First-principles data

* anatase-type ZrO2 (I41/amd): GGA-PBEsol volume 14.2 A^3/atom [expt.: ZrO2 (P21/c): volume = 11.72 Å³/atom (diffraction)]
* Co1 F9 Rb1 Zn3 (P1): PBE+U volume 18.7 A^3/atom
* L12 LuAl3 (Pm-3m), +1% biaxial strain in the (001) plane: GGA-PBE volume 18.7 A^3/atom
* C2 Ga1 V1 (P3m1): r2SCAN meta-GGA (remark: doubtful: it relaxed to a cell whose proportions differ from the given one's by over 8%) volume 12.0 A^3/atom
* In1 O3 Sc1 (R32), R32-type order, 12% pairs of dissimilar atoms: MACE-MPA-0 (machine-learned potential) volume 12.6 A^3/atom
* YInN2 (P4/mmm), at 3 GPa: rSCAN volume 13.4 A^3/atom
* wurtzite CdTe (P6₃mc): PBE+D3(BJ) volume 34.6 A^3/atom [expt.: CdTe (F-43m): volume = 34.01 Å³/atom (diffraction)]
* epsilon-Au₃In: GGA-PBEsol volume 17.9 A^3/atom [expt.: volume = 17.98 Å³/atom (diffraction)]
* F6 Li1 Na2 Sc1 (Fm-3m): GGA-PBEsol volume 12.4 A^3/atom
* Ge1 O4 Zn3 (R3m), +1% isotropic strain within the (0001) plane: rev-vdW-DF2 volume 12.7 A^3/atom
* TiO2(B) (C2/m), +2.4% biaxial strain in the (001) plane: DFT-LDA volume 11.9 A^3/atom [expt.: unstrained TiO2 (P42/mnm): volume = 10.39 Å³/atom (diffraction)]
* ω-Ti: PET-OMAD-S (machine-learned potential) volume 16.5 A^3/atom [expt.: Ti (P63/mmc): volume = 17.64 Å³/atom (diffraction)]
* Co4 Ge1 Si3 (R3), external pressure of 5 GPa: PET-MAD-S 1.6 (machine-learned potential) volume 10.6 A^3/atom
* Ge1 Sc2 Se2 Te2 (P1): PET-OMAD-S (machine-learned potential) volume 25.5 A^3/atom
* wurtzite BN: r2SCAN meta-GGA volume 5.9 A^3/atom [expt.: BN (F-43m): volume = 5.91 Å³/atom (diffraction)]
* TaNbW2S8 (P1): PBE+D3(BJ) (remark: doubtful: it relaxed to a cell whose proportions differ from the given one's by over 8%) volume 18.1 A^3/atom
* O4 Si1 Sn1 (P321): DFT-LDA volume 19.2 A^3/atom
* Sn6PbSi3 (Cm), -4.5% uniaxial strain along [100]: GGA-PBEsol volume 29.6 A^3/atom
* K1 La1 O6 Ti2 (Amm2), external pressure of 2 GPa: GGA-PBEsol (remark: doubtful) volume 11.7 A^3/atom
* Fe1 Ni6 Pt1 (Pmm2), +1% isotropic strain within the (010) plane: MACE-MPA-0 (machine-learned potential) volume 11.9 A^3/atom
* Ni5 Y1 (P6/mmm): GGA-PBEsol volume 13.0 A^3/atom [expt.: volume = 13.65 Å³/atom (diffraction)]
* Hf1 O6 Pb2 Zr1 (P4/mmm): MACE-MPA-0 (machine-learned potential) volume 14.6 A^3/atom
* Ge1 Si2 Sn1 (P-4m2): PET-OMat-S (machine-learned potential) volume 24.9 A^3/atom
* In1 Li3 O2 (Cmme): r2SCAN meta-GGA volume 14.0 A^3/atom
* Ca4ZnO5 (I4/mmm): GGA-PBE volume 13.3 A^3/atom
* Ru (I4/mmm): CHGNet 0.3.0 (machine-learned potential) volume 14.2 A^3/atom [expt.: Ru (P63/mmc): volume = 13.57 Å³/atom (diffraction)]
* Hf1 Nb2 O9 Pb3 (Cmmm): r2SCAN meta-GGA volume 13.6 A^3/atom
* Ti2MoNbRu4 (Pmmm): AM05 volume 14.4 A^3/atom
* F6 K1 Mn2 Rb1 (Fm-3m): PET-OMat-S (machine-learned potential) volume 15.8 A^3/atom
* Mn2 O1 Se1 (P-6m2), external pressure of 6 GPa: GGA-PBE (remark: doubtful) volume 16.2 A^3/atom
* WSSe (Cm), -1.5% uniaxial strain along [010]: PBE+D3(BJ) volume 18.5 A^3/atom
* Ag1 H2 Li1 O2 (Pma2), external pressure of 6 GPa: PET-MAD-S 1.6 (machine-learned potential) (remark: doubtful) volume 8.3 A^3/atom